Simulation summary

* Ni2AgAl3 [P3m1, No. 156], V_{Ni}× (6-fold site), 24-atom cell, chemical potentials of the pure elements: PBEsol energy of formation 1.6 eV
* Sr4Al6O12S [I-43m, No. 217], Ge_{Al}, 1 out of 12: MS0 (remark: doubtful: it includes the strain energy of another functional's geometry) ΔE_sub 5.9 eV
* MgGa2GeN4 [Amm2]: PBEsol computed bandgap 0.3 eV
* MnFe3Ni [R3m, No. 160]: PBEsol (remark: doubtful) density of states within about 0.2 eV of the Fermi energy 1.479 states/eV per atom, electron spin polarization in an energy window around E_F 1.80 %, highest spin moment of any atom 1.383 Bohr magnetons
* Pt4Ni5(100) surface [I4/mmm, No. 139], film 11.7 angstroms in thickness: PBEsol surface energy γ 2.5 J/m2
* Gd2Te3 (gadolinium(III) telluride) [Pnma, No. 62], (100) slab, film 17.9 angstroms in thickness: PBEsol electron affinity 4.7 eV
* B19 TiAu: r²SCAN density of states within about 0.2 eV of the Fermi energy 0.739 states/eV per atom, mean carrier speed at the Fermi energy 3.648 10⁵ m/s, electron spin polarization in an energy window around E_F 11.88 %, highest spin moment of any atom 0.991 Bohr magnetons; vs measured: ordered moment = 0.15 μB (orthorhombic Pmma, for Ti, neutron diffraction)
* TaNbRu3Co3 [P-4m2], Ir substituting for Ru (next to 4 Co, 4 Nb and 4 Ru), 16.7% Ir: rSCAN density of states within about 0.4 eV of the Fermi energy 0.976 states/eV per atom